r2SCAN+rVV10 run on monoclinic Au2BaGeSe2Te2 (C2) finished: calculated band-gap energy = 0.56 eV
r2SCAN+rVV10 run on monoclinic K3NpSb2Se6 (C2/m) finished: calculated band-gap energy = 1.13 eV
r²SCAN run on orthorhombic Ag5GaSc6 (Cmmm) finished: calculated band-gap energy = 0.00 eV
r2SCAN+U run on orthorhombic BaCo4O7Yb (Pna2_1) finished: calculated band-gap energy = 0.64 eV
r²SCAN run on tetragonal La2Pd2Pt5Sb (P4/mbm) finished: calculated band-gap energy = 0.00 eV
HSE06 run on rhombohedral Cu6Hg3S12Sb4 (R3) finished: calculated band-gap energy = 1.11 eV
HSE06 run on CaSn4Se6 (P1) finished: calculated band-gap energy = 0.87 eV
HSE06 run on monoclinic AgBa2O8P2 (C2/m) finished: calculated band-gap energy = 2.21 eV
HSE06 run on triclinic Pb3FeF9·H2O (P-1) finished: calculated band-gap energy = 4.12 eV
HSE06 run on triclinic C26H20MnN10O4S2 (P-1) finished: calculated band-gap energy = 2.08 eV
HSE06 run on rhombohedral B6Ba2CdO12 (R-3) finished: calculated band-gap energy = 6.26 eV; vs measured: band gap = 4.59 eV (powder, UV-vis-NIR diffuse reflectance)
HSE06 run on monoclinic C6H6CdCl2N4 (P2_1/c) finished: calculated band-gap energy = 4.22 eV